w-boron nitride, 10 GPa by r2SCAN => mean electron mass 0.40 m_e
trigonal Zr2N2S in P-3m1, (0001) in-plane biaxial strain of +2%, no out-of-plane cell relaxation by WC => mean electron mass 0.44 m_e
zinc blende indium phosphide in F-43m, 6 GPa by PBEsol => mean electron mass 0.07 m_e; vs observed: InP (F-43m) at ambient pressure: electron mass = 0.077 m_e (at Γ)
trigonal Be2CaP2 in P-3m1 by WC => mean electron mass 0.42 m_e
cubic potassium magnesium hydride in Pm-3m, uniaxial [111] strain of -2.25% by PBEsol => mean electron mass 0.35 m_e
CdIn2S4 in Fd-3m by MS2 => mean electron mass 0.14 m_e; vs observed: electron mass = 0.19 m_e (single crystal, density-of-states mass from Seebeck and Hall measurements)
monoclinic Al2GaPN2 in Cm by r2SCAN => mean electron mass 0.31 m_e
NaCl-type strontium selenide by LDA => mean electron mass 0.37 m_e
trigonal InY2N3 in P-3m1 by SCAN => mean electron mass 0.44 m_e
rock-salt KCl in Fm-3m by PBEsol => mean electron mass 0.44 m_e; vs observed: electron mass = 0.922 m_e (polaron mass, low temperature, cyclotron resonance)
wurtzite MgS in P63mc by PBE+D3(BJ) => mean electron mass 0.26 m_e
frankdicksonite (barium fluoride), 10 GPa by PBEsol+D3(BJ) => mean electron mass 0.47 m_e
CsSbF6 in R-3, on the lattice of CsBrF6 by PBEsol => mean electron mass 0.87 m_e
ZnIn2Se4 in I-4 by LDA => mean electron mass 0.09 m_e
rhombohedral AlInO3 in R3m, (0001) plane strained biaxially by -2.4% by r2SCAN => mean electron mass 0.30 m_e
antifluorite lithium selenide, 6 GPa by r2SCAN+SOC => mean electron mass 0.35 m_e
tetragonal ScLuP2O8 in I-4m2 by PBE => mean electron mass 3.28 m_e
sphalerite-type cadmium telluride, uniaxial [001] strain of +1.5% by PBEsol+D3(BJ) => mean electron mass 0.06 m_e; vs observed: unstrained CdTe (F-43m): electron mass = 0.11 m_e (density-of-states)
trigonal ordered In0.5Al0.5P in P3m1 by PBEsol => mean electron mass 0.35 m_e
trigonal silicon carbide in P3m1, 2.5 GPa by PBE => mean electron mass 0.35 m_e; vs observed: SiC (α, P63mc) at ambient pressure: electron mass = 0.6 m_e (averaged effective mass)
cubic cadmium thioaluminate in Fd-3m, at the lattice parameters of ZnAl2S4 by PBEsol => mean electron mass 0.43 m_e
tetragonal ordered Mg0.5Hg0.5S in P-4m2 by WC => mean electron mass 0.14 m_e
trigonal Ga2BP3 in P3m1 by PBEsol => mean electron mass 0.36 m_e
cubic strontium sulfide in Fm-3m, at the lattice parameters of CaS by PBEsol => mean electron mass 0.34 m_e
rock salt calcium sulfide in Fm-3m by LDA => mean electron mass 0.38 m_e
wurtzite aluminum nitride, (0001) plane strained biaxially by -2.25% by PW91 => mean electron mass 0.32 m_e
trigonal AlGaInP3 in P3m1 by PBEsol => mean electron mass 0.13 m_e
antifluorite sodium telluride by PBEsol => mean electron mass 0.21 m_e
tetragonal Al2InBN4 in P-42m, uniaxially strained by +2% along [001], zero transverse strain by GLLB-SC => mean electron mass 0.27 m_e
cubic boron phosphide, uniaxially strained by +2.4% along [001], zero transverse strain by r2SCAN => mean electron mass 0.30 m_e; vs observed: unstrained BP (zincblende, F-43m): electron mass = 0.67 m_e (300 K)
half-Heusler PdTiGe by LDA => mean electron mass 1.14 m_e
rock-salt PbSe in Fm-3m, +2.4% uniaxial strain along [001] by PBEsol (remark: doubtful: the gap is so narrow that the bands may be inverted) => mean electron mass 0.11 m_e; vs observed: unstrained PbSe (Fm-3m): electron mass = 0.3 m_e (density-of-states)